DFT results

| crystal | symmetry | case | expt. | functional | remark | result |
|---|---|---|---|---|---|---|
| Ta4C3 | R3m, rhombohedral | neutral C vacancy (site 1 of 3), 28-atom host supercell, C-rich regime | - | r2SCAN | - | defect formation enthalpy ΔHf 2.21 eV |
| alpha-cristobalite silica(100) | - | 5.0 Å slab | SiO2 (amorphous): electron affinity = 0.9 eV (300 K, approximate) | PBE | - | E_vac − E_CBM 2.74 eV |
| monoclinic hafnia(010) | P2_1/c, monoclinic | 5.2 Å slab | - | PBE | doubtful: it includes the strain energy of another functional's geometry | surface energy 2.54 J/m2 |
| scandium tantalate (ScTaO4) | C2/m, monoclinic | - | - | PBE | - | average electron effective mass 0.94 mₑ |
| Li2AlGaI8 | I-42m | - | - | r²SCAN+D3(BJ) | doubtful: it includes the strain energy of another functional's geometry | ΔEf -0.89 eV/atom |
| α-hafnium nitride bromide | - | ultrathin sheet, 2 layers thick | - | CHGNet 0.3.0+D3(BJ) (machine-learned potential) | - | cleaving energy 0.19 J/m2 |
| thallium(I) chloride (TlCl) | Fm-3m, cubic | (001) face, 9.8 Å slab | - | PBE | - | mean NN distance 3.183 angstrom; distance between the top and bottom atomic planes of the slab 6.381 angstrom; smallest interatomic separation 3.176 angstrom |
| argutite (germania) | - | (001) face, 7.2 Å slab | - | PBEsol | - | E_vac − E_CBM 6.47 eV |
| SnSi2Ge3 | Cm, monoclinic | - | - | PBEsol | - | unit cell dimension a 13.42 angstrom; lattice constant b 4.054 angstrom; unit-cell parameter c 5.736 angstrom; calculated density 4.615 g/cc; mean NN distance 2.427 angstrom; cell angle beta (conventional cell) 115.1 degrees |
| Cd2MoWO8 | P2, monoclinic | neutral O vacancy (site 4 of 4), 24-atom supercell | - | r2SCAN | - | largest displacement magnitude among host-lattice atoms 0.879 angstrom |
| beta-indium monoselenide | - | ultrathin sheet, 2 layers thick | - | PBE+D3(BJ) | - | mean NN distance 2.664 angstrom; distance between the outermost atomic planes 13.77 angstrom; average interlayer spacing 8.387 angstrom |
| ZrNbN2 | P-6m2 | (11-20) surface, 4.6 Å film | - | r2SCAN | - | surface energy 2.50 J/m2 |
| InAlO3 | R3c, rhombohedral | Ga atom occupying an Al lattice site, 1 out of 8 | - | PBE | - | calculated maximum bandgap in the neighbourhood of the Fermi energy 2.409 eV; calculated occupied-unoccupied gap 2.409 eV |
| CsBe2BO3F2 | R32, rhombohedral | neutral B vacancy, 36-atom supercell, referenced to the pure elements | - | MACE-MPA-0 (machine-learned potential) | - | defect formation enthalpy ΔHf 10.76 eV |
| YScAlN3 | P3m1, trigonal | neutral Al vacancy, 24-atom supercell | - | PBE | doubtful: the moment doesn't fit the electron count, so bands are partly filled on this k-mesh | cell spin magnetic moment 0.855 μ_B; largest local spin magnetic moment μ_spin 0.158 μ_B |
| PdPt | P4/nmm | (100) surface, 8.2 Å film | - | PBE | - | N(E) within ~0.2 eV of EF 2.015 states/eV per atom |
| Pb2TeS | R-3m, rhombohedral | - | - | PBEsol | - | unit cell dimension a 4.363 angstrom; unit-cell parameter c 21.32 angstrom |
| α-GeSe | Pnma | sheet, 1 layer | - | LDA | - | cleaving energy 0.43 J/m2 |
| 2H-copper scandium oxide | P6_3/mmc, hexagonal | neutral O vacancy, 32-atom supercell | undoped CuScO2 (3-layer polytype, R-3m): optical gap = 3.88 eV (powder, UV-vis absorption spectra) | B3LYP | - | calculated maximum bandgap in the neighbourhood of the Fermi energy 2.979 eV; calculated occupied-unoccupied gap 2.979 eV |
| GeSi7C8 | R3m | N substituting for C (site 2 of 8), 4.17% N | - | PBEsol | - | calculated occupied-unoccupied gap 0.000 eV |
| ScAl3O6 | R3 | neutral Al vacancy (site 2 of 3), 40-atom cell | - | PBEsol | - | cell spin magnetic moment 2.999 μ_B; largest local spin magnetic moment μ_spin 0.327 μ_B |
| NbWMo2S8 | P-6m2, hexagonal | - | - | GFN1-xTB (tight binding) | - | elastic stiffness constant C33 90.60 GPa; elastic stiffness constant C44 3.76 GPa; maximum zone-centre vibrational frequency of the computational cell 441.7 cm⁻¹ |
| Ti3NbAl2C2 | P3m1, trigonal | F atom occupying a C lattice site (next to 3 Nb and 3 Ti), 1 out of 8 | - | PBE | - | unit cell dimension a 3.066 angstrom; unit-cell parameter c 13.90 angstrom; average nearest-neighbor distance at the 6-coordinate dopant site 2.274 angstrom; volumetric strain based on volume per atom 0.088 % |
| β-silicon nitride(0001) | - | 5.9 Å slab | Si3N4 (phase not stated): mean surface energy = 1.8 J/m² (clean powder surface) | PBE+D3(BJ) | - | surface energy 3.07 J/m2 |